Simulation summary

| formula | space group | case | functional | remark | result | observed |
|---|---|---|---|---|---|---|
| cubic cuprous oxide | No. 224 | +3% axial strain in the [110] direction | hybrid DFT (HSE06) | - | calculated bandgap energy 2.04 eV | unstrained Cu2O (cuprite, simple cubic, Pn-3m): band gap 2.12 eV (300 K, time-resolved two-photon photoemission) |
| tetragonal CaLiBi | No. 139 | - | DFT-PBEsol | without LO-TO splitting | highest-frequency Γ mode without LO–TO splitting 295 cm^-1 | - |
| tetragonal Zr3In2Zn | No. 123 | - | HSEsol | - | calculated bandgap energy 0.00 eV | - |
| FeSi | Pm-3m | at 9 GPa | DFT-PBEsol | - | elastic constant C44 132.5 GPa; Poisson's ratio (Hill) 0.292; longitudinal wave velocity of the polycrystalline aggregate 8.377 km/s; transverse sound velocity v_t of the polycrystalline aggregate 4.538 km/s; Θ_D (elastic) 702.6 K | FeSi (P213) at ambient pressure: Debye temperature 680 K (single crystal, from elastic constants, from measured low-temperature elastic constants) |
| tetragonal MoNbAl2 | No. 123 | cell parameters taken from TiNbAl2 | DFT (LDA) | doubtful | average v_F 4.868 10⁵ m/s | - |
| monoclinic Re2MoS5Se | No. 8 | - | SCAN+rVV10 | - | directional harmonic mean hole mass ⟨1/m_h*⟩⁻¹ 1.624 m₀ | - |
| rhombohedral Ba2SrLa4O9 | No. 146 | - | PBEsol+D3 | - | formation energy referenced to the R3 phases of Ba3La4O9 and Sr3La4O9 -1.604 meV atom⁻¹ | - |
| cubic AuCuSb | No. 216 | - | DFT (LDA) | - | formation energy per atom 0.21 eV per atom | - |
| tetragonal Cs2Li4Br5Cl | No. 121 | under 1 GPa pressure | PET-OMat-S+D3(BJ) (machine-learned potential) | without LO-TO splitting | highest-frequency Γ mode without LO–TO splitting 416 cm^-1 | - |
| tetragonal Zr2AgCu | No. 99 | - | hybrid DFT (HSE06) | - | Θ_D (elastic) 324.1 K | - |
| BiSbO3 | Pna21 | - | DFT (r2SCAN) | - | lattice parameter a 5.543 Å; lattice constant b 12.65 Å; lattice constant c 5.055 Å; mass density 7.095 g cm⁻³; mean nearest-neighbour (NN) spacing 2.017 Å; shortest Sb nearest-neighbour distance 1.960 Å | - |
| tetragonal V2Te | No. 129 | - | rVV10 | - | lowest optical-branch frequency at the BZ center (negative for an imaginary mode) 31.35 cm^-1 | - |
| BaPdH2 | R-3m | - | vdW-DF-cx | - | conduction-band effective mass 0.32 m₀ | - |
| monoclinic Sr2MgAl3 | No. 8 | - | MACE-MPA-0 (machine-learned potential) | - | formation energy per atom -0.20 eV per atom | - |
| cubic ScPdNiIn | No. 216 | - | optPBE-vdW | - | V/N 16.9 Å³/atom | - |
| monoclinic NiC2N2SeS | No. 8 | - | rVV10 | without LO-TO splitting | highest-frequency Γ mode without LO–TO splitting 2107 cm^-1 | - |
| hexagonal CaRhP | No. 194 | cell parameters taken from CaAuP | WC | - | net magnetization 0.00 Bohr magnetons per atom | - |
| hcp ruthenium | - | -1.5% axial strain in the [11-20] direction | hybrid DFT (HSE06) | - | electronic density of states near the Fermi level (within about 0.2 eV) 0.620 states/eV per atom; average v_F 8.300 10⁵ m/s; uniaxial stress (tension positive) -9.764 GPa | - |
| hexagonal Ti5C2N3 | No. 187 | - | DFT (r2SCAN) | doubtful | room-temperature resistivity 115.9 micro-ohm cm | - |
| ZnSe | Fm-3m | +1% biaxial strain in the (001) plane | PET-OMat-S (machine-learned potential) | - | energy difference ΔE with respect to the unstrained lattice 1.464 meV atom⁻¹; average in-plane stress (tensile positive) 1.221 GPa | - |
| rhombohedral BeMg2Zn2Te5 | No. 160 | +2.4% axial strain in the [1-100] direction | HLE17 | - | calculated bandgap energy 2.28 eV | - |
| monoclinic Ag5AuZn4 | No. 5 | - | DFT (r2SCAN) | - | formation energy per atom -0.06 eV per atom | - |
| In2Al5P3As4 | R3m | -1.5% uniaxial strain along [0001] | MACE-MPA-0+D3(BJ) (machine-learned potential) | - | V/N 23.0 Å³/atom | - |
| cubic MgPtPdSi | No. 216 | - | SCAN+rVV10 | - | formation energy per atom -0.75 eV per atom | - |
| tetragonal ScZrGa | No. 129 | - | SevenNet-l3i5 (machine-learned potential) | doubtful: it relaxed to a cell whose proportions differ from the given one's by over 8% | formation energy per atom -0.41 eV per atom | - |
| monoclinic magnesium metavanadate | No. 12 | -3.6% axial strain in the [100] direction | MACE-MPA-0 (machine-learned potential) | doubtful: a label or description may not fit the structure that was computed | energy difference ΔE with respect to the unstrained lattice 2.107 meV atom⁻¹; uniaxial stress (tension positive) -1.329 GPa | - |
| SrMgCu2As2 | P-3m1 | - | hybrid DFT (HSE06) | - | formation energy per atom -0.71 eV per atom | - |
| tetragonal Ba2VO4 | No. 139 | - | PBEsol+SOC | - | calculated bandgap energy 0.00 eV | - |
| tetragonal TiTaGe | No. 129 | - | hybrid DFT (HSE06) | - | electronic density of states near the Fermi level (within about 0.2 eV) 0.373 states/eV per atom | - |
| Gd3ScO | Pm-3m | - | sX-LDA | not the ground state | calculated bandgap energy 0.00 eV | - |
| orthorhombic Sr2PdGe | No. 38 | cell parameters taken from Ba2PdGe | DFT-PBEsol | - | electron-phonon coupling parameter 0.671; mean free path of electrons at 300 K 3.247 nm | - |
| tetragonal NbNiPd | No. 107 | - | DFT-PBEsol | - | formation energy per atom -0.31 eV per atom | - |